Crystal & Space group & Case & Method & Remark & Result & experimental value \\
\hline
MgGeN$_2$ & No. 156 & - & r²SCAN+D3(BJ) & - & enthalpy of formation -0.59 eV atom⁻¹ & - \\
B2 TlY & - & - & DFT (LDA) & without LO-TO splitting & ω$_{max}$(Γ) 106 cm⁻¹ & - \\
WSiC$_2$ & No. 156 & - & PET-MAD-S 1.6 (machine-learned potential) & - & c$_{44}$ 72.50 GPa; VRH Poisson's ratio 0.308; longitudinal acoustic velocity (polycrystalline average) 6.692 km s⁻¹; transverse acoustic velocity v$_T$ in polycrystalline form 3.526 km s⁻¹; Debye characteristic temperature from elastic data 521.0 K & - \\
CuAu-ordered AlGaAs$_2$ & - & - & DFT (PBEsol) & - & cell length a 4.024 Å; c-axis length 5.681 Å; density 4.450 g/cm^3; mean distance to the closest neighbouring atom 2.461 Å; shortest As–neighbor distance in the first coordination shell 2.459 Å; longest As–neighbour distance in the first coordination sphere 2.467 Å & - \\
CrB-type CaSi & - & under an applied pressure of 8 GPa & PET-MAD-S 1.6 (machine-learned potential) & - & cell volume per atom 21.1 Å3/atom & CaSi (Cmcm) at ambient pressure: volume = 24.22 Å³/atom (diffraction) \\
InP & - & uniaxial strain ∥ [110]: -2.4% & DFT (PBEsol) & - & K$_0$ 70 GPa & unstrained InP (cubic, F-43m): bulk modulus = 71 GPa \\
hcp La & - & -2.25% biaxial strain parallel to (10$\bar{1}$0), zero out-of-plane strain & DFT (r2SCAN) & - & density of states within about 0.2 eV of the Fermi energy 1.676 states/eV per atom; directionally averaged bare plasma frequency 5.083 eV; ⟨ρλ⟩ (orientational average) 9.400 10⁻¹⁶ Ω m²; E$_{strain}$ 7.306 meV per atom; half-trace of the in-plane stress tensor (compression negative) -1.475 GPa & - \\
PdTe$_2$ & No. 164 & +2.4% biaxial strain parallel to (0001), zero out-of-plane strain & DFT (PBE) & - & computed E$_{gap}$ 0.00 eV & unstrained PdTe2 (C6, P-3m1): band gap = 0 eV (a metal, no gap) \\